Simulation summary

Q: What does revPBE give for a free-standing 2D crystal of AlBN2 (remark: doubtful: the cell and its end members may not have kept one structure)?
A: The ΔE_mix vs. isostructural 2D BN and 2D AlN is 289.7 meV/atom.

Q: What does r2SCAN+D3(BJ)-ATM give for a free-standing 2D crystal of HfZrSn2S8 (Pm) (2 layers thick)?
A: The electron affinity χ is 5.31 eV.

Q: What does BLYP give for the (11-20) face of germanium monosulfide (R3m) (11.3 Å thin film) (remark: doubtful: it includes the strain energy of another functional's geometry)?
A: The surface energy is -0.15 J/m².

Q: What does HSE06@PBE give for MoSSe (Cm)?
A: The calculated largest E_g near the Fermi energy is 1.173 eV and the calculated E_LUMO − E_HOMO is 1.173 eV.
Experiment gives MoSSe (P3m1) a band gap of 1.96 eV (film, 1 layer, 13 K, scanning tunnelling spectroscopy).

Task: estimate the PET-OMAD-S+D3(BJ) (machine-learned potential) result for the (11-20) face of wurtzite magnesium telluride (P63mc) (6.9 Å thin film).
Answer: surface energy 0.53 J/m²

Task: estimate the PBE result for the (11-20) surface of In2Ga2P3As (R3m) (4.1 Å film).
Answer: surface energy 0.41 J/m²

Q: What does PET-MAD-S 1.6 (machine-learned potential) give for the (001) face of Sc2Pt (Pnma) (8.3 Å thin film)?
A: The surface energy is 1.42 J/m².

Task: estimate the HSE06 result for a free-standing 2D crystal of BiSbSeTe2 (R3m) (2 layers thick).
Answer: calculated band gap 0.68 eV

Task: estimate the PBEsol result for LiNbO3-type magnesium titanate (R3c).
Answer: volume 10.2 Å3/atom
When MgTiO3 (R-3) is measured, the volume is 10.26 Å³/atom (diffraction).

Task: estimate the HSE06 result for a neutral O vacancy defect (VO) (site 2 of 6) in CaMn2Si4O12 (C2) (calculated in a cell of 38 atoms).
Answer: total spin moment per cell 16 Bohr magnetons and max. atomic spin moment m_s 3.318 Bohr magnetons

Task: estimate the PBE result for BaCaF2Cl2 (Imma).
Answer: largest normal-mode wavenumber at the simulation cell's Brillouin-zone center 325.9 cm⁻¹

Task: estimate the PBE result for neutral Sb on the Al site (SbAl) (next to 3 As and 1 Sb) in Al2AsSb (R3m) (28-atom supercell, referenced to the pure elements).
Answer: E_form 1.65 eV

Task: estimate the PBEsol result for the (110) face of Co3Fe2Ni (Pmm2) (8.1 Å thin film).
Answer: density of states N(E) averaged over approximately E_F ± 0.2 eV 1.105 states/eV per atom, spin polarization near the Fermi level -70.36 % and max. atomic spin moment m_s 2.739 Bohr magnetons

Q: What does PBE give for the (010) face of TaNbAl6 (C2/m) (5.8 Å thin film)?
A: The calculated band gap is 0.00 eV.

Task: estimate the PET-OMAD-S (machine-learned potential) result for the (001) face of MnP-type palladium monosilicide (Pnma) (12.2 Å thin film).
Answer: surface energy 1.68 J/m²

Q: What does r2SCAN+D3(BJ) give for the (010) surface of InAl2P2As (Imm2) (12.0 Å film)?
A: The ionization potential is 5.46 eV.